[hybrid DFT (HSE06)] rhombohedral magnesium hexafluorogermanate (MgGeF6) [#148]: calculated bandgap energy = 8.73 eV
[DFT (r2SCAN)] Ruddlesden-Popper FeO4Sr2: calculated bandgap energy = 0.00 eV
[hybrid DFT (HSE06)] rhombohedral Ge3SnTe4 [#160]: calculated bandgap energy = 0.22 eV
[hybrid DFT (HSE06)] Sr3Al3N5 [P-1]: calculated bandgap energy = 3.35 eV
[HSE06 with spin-orbit coupling] PbSnTe2 [R-3m]: calculated bandgap energy = 0.12 eV
[hybrid DFT (HSE06)] tetragonal Be3Te4Zn [#121]: calculated bandgap energy = 2.72 eV
[DFT (r2SCAN)] monoclinic N6Ti4Y [#5]: calculated bandgap energy = 0.00 eV
[hybrid DFT (HSE06)] painite (Al9BCaO18Zr): calculated bandgap energy = 6.68 eV
[hybrid DFT (HSE06)] Y2Se3 [Fddd]: calculated bandgap energy = 2.08 eV
[hybrid DFT (HSE06)] rhombohedral Pb2STe [#166]: calculated bandgap energy = 0.96 eV
[hybrid DFT (HSE06)] orthorhombic Al2O5Pb [#63]: calculated bandgap energy = 2.93 eV
[hybrid DFT (HSE06)] monoclinic AsP3Si2Zn2 [#5]: calculated bandgap energy = 1.89 eV
[DFT (r2SCAN)] cubic FeV3 [#225]: calculated bandgap energy = 0.00 eV
[GW (G0W0 from r²SCAN)] orthorhombic BiHf2NaO6 [#44]: calculated bandgap energy = 4.72 eV
[hybrid DFT (HSE06)] monoclinic strontium aluminate (SrAl2O4) [#5]: calculated bandgap energy = 5.89 eV [measured: SrAl2O4 (P21): optical gap 6.5 eV (onset of fundamental absorption in VUV spectra)]
[hybrid DFT (HSE06)] tetragonal BeMgTe2 [#122]: calculated bandgap energy = 2.90 eV
[DD-RSH-CAM with spin-orbit coupling] triclinic Al2Ga4O9 [#2]: calculated bandgap energy = 6.51 eV
[hybrid DFT (HSE06)] orthorhombic Br2Cl2Mo [#71]: calculated bandgap energy = 0.76 eV
[hybrid DFT (HSE06)] LiBi2Cl7 [P-1]: calculated bandgap energy = 4.13 eV
[DFT (r2SCAN)] monoclinic Al4BaO8Sr [#4]: calculated bandgap energy = 4.93 eV
[hybrid DFT (HSE06)] monoclinic BeF6Li4 [#9]: calculated bandgap energy = 10.30 eV
[DFT (r2SCAN)] GdMgSn [I4/mmm]: calculated bandgap energy = 0.00 eV
[DFT (r2SCAN)] orthorhombic N8Si5Sr2 [#31]: calculated bandgap energy = 3.73 eV [measured: optical gap 4.4 eV (approximate, reflection spectrum)]
[hybrid DFT (HSE06)] tetragonal CaLa2Se4 [#122]: calculated bandgap energy = 2.60 eV
[DFT (r2SCAN)] ScTi3N4 [Cmmm]: calculated bandgap energy = 0.00 eV
[hybrid DFT (HSE06)] LiSbSe2 [I41/amd]: calculated bandgap energy = 0.00 eV
[hybrid DFT (HSE06)] beta-Y2Si2O7 [C2/m]: calculated bandgap energy = 6.60 eV
[r²SCAN0] monoclinic BaBeFO4P [#9]: calculated bandgap energy = 9.45 eV
[hybrid DFT (HSE06)] NaAlH4 [I41/a]: calculated bandgap energy = 5.81 eV
[DFT (r2SCAN)] Fe3Ga4 [C2/m]: calculated bandgap energy = 0.00 eV [measured: band gap 0 eV (metallic, no gap)]
[hybrid DFT (HSE06)] orthorhombic barium disilicide: calculated bandgap energy = 1.22 eV [measured: band gap 1.3 eV (orthorhombic BaSi2 type, 300 K, indirect)]
[HSE06 with spin-orbit coupling] tetragonal Bi2CaPd [#129]: calculated bandgap energy = 0.00 eV